DFT results

- ordered ZnS0.75Se0.25 (P-4m2): r2SCAN meta-GGA computed band-gap energy 2.4 eV
- ZrS2 (R-3m), at 2 GPa: rev-vdW-DF2 computed band-gap energy 0.4 eV [lab value: ZrS2 (1T octahedral layered, P-3m1) at ambient pressure: band gap 1.68 eV]
- In5AlP4Sb2 (P3m1): DFT (PBEsol) computed band-gap energy 0.0 eV
- ordered Ga0.5Al0.5As0.75Sb0.25 (Cmm2), +1% uniaxial strain parallel to [010]: MN15 computed band-gap energy 2.3 eV
- Na3TaSe4 (I-42m): HSE06 hybrid DFT computed band-gap energy 3.1 eV
- TlHPbF6 (P1): DD-r2SCANH computed band-gap energy 3.7 eV
- orthorhombic LaTaO4, -3.6% (010) biaxial strain: HSE06 hybrid DFT computed band-gap energy 5.2 eV
- BaY3Al8 (P3m1): OFR2 computed band-gap energy 0.0 eV
- SrNiSeO6 (P312), at 2 GPa: B3PW91 computed band-gap energy 3.4 eV
- CaCdGe (P4/nmm), on the lattice of CaMgGe: HSEsol computed band-gap energy 0.0 eV
- AlPS3Se (P1): MS-PBEl computed band-gap energy 2.7 eV
- HgGa4Sb4Te (R3m): HISS computed band-gap energy 0.9 eV
- BaPt4Al (F-43m): DFT (PBEsol) computed band-gap energy 0.0 eV
- HfZrIn (P4/nmm): DFT (PBEsol) computed band-gap energy 0.0 eV
- Ga4SnSb2Te (I-42m), at 4 GPa: DFT-LDA computed band-gap energy 0.5 eV
- CsNa2LaI6 (R3): r2SCAN meta-GGA computed band-gap energy 3.5 eV
- LuSbO4 (I41/a), at the lattice parameters of LaSbO4: HSE06 hybrid DFT computed band-gap energy 3.6 eV
- ordered Sc0.5Al0.5N (Pmmn), +1.5% uniaxial strain parallel to [100]: HSE06 hybrid DFT computed band-gap energy 2.0 eV
- Ru2Cu (P63/mmc): DFT (PBEsol) computed band-gap energy 0.0 eV
- CdAg2ZrS4 (I-4), at the lattice parameters of CdAg2TiS4: r2SCAN meta-GGA computed band-gap energy 1.9 eV
- ordered GeS0.5Se0.25Te0.25 (Cm): DFT-LDA computed band-gap energy 0.2 eV
- In2PbBr2I2 (C2/m), +2.4% (100) biaxial strain: HSE06 hybrid DFT computed band-gap energy 2.0 eV
- ordered In0.4Al0.6N (R-3m), at 7.5 GPa: DD-PBE0 computed band-gap energy 3.7 eV
- BeZnCd4Te6 (Cm): evGW@r2SCAN computed band-gap energy 2.4 eV
- hexagonal GaS, uniaxially strained by +2.25% along [0001], zero transverse strain: DD-r2SCANH computed band-gap energy 2.9 eV [lab value: unstrained GaS (P63/mmc): band gap 2.5 eV]
- beta-HfNBr (R-3m): r2SCAN+D3(BJ) computed band-gap energy 2.1 eV
- tungstenite (WS2) (P63/mmc), +2% uniaxial strain parallel to [11-20]: LC-ωPBE computed band-gap energy 5.2 eV [lab value: unstrained WS2 (P63/mmc): band gap 1.38 eV]
- cinnabar HgTe, strained +2.4% in shear between [11-20] and [0001]: DFT (PBEsol) computed band-gap energy 0.4 eV [lab value: unstrained HgTe (F-43m): band gap 0.0 eV (300 K)]
- CaAl2La (Fm-3m): LDA (VWN) computed band-gap energy 0.0 eV
- AgCu2VSe4 (P-42m): WC computed band-gap energy 0.7 eV
- Ba3PbSn2O9 (P-3m1): HSE03 computed band-gap energy 1.2 eV
- BeCdZn2Te4 (Cm): HSE06 hybrid DFT computed band-gap energy 2.2 eV